Simulation summary

orthorhombic dimolybdenum carbide
functional: r²SCAN
shear modulus μ: 156 GPa
Young modulus: 401 GPa
experiment: shear modulus = 139 GPa (ultrasonic pulse-echo), Young's modulus = 351 GPa (ultrasonic pulse-echo)

CoSn₈ [P6̄2m, hexagonal]
functional: r2SCAN+rVV10
shear modulus μ: 9 GPa
Young modulus: 25 GPa

TiTaReAg [P4/nmm]
functional: r²SCAN
shear modulus μ: 94 GPa
Young modulus: 243 GPa

TiTaC2 [P4/mmm]
functional: r²SCAN
shear modulus μ: 229 GPa
Young modulus: 549 GPa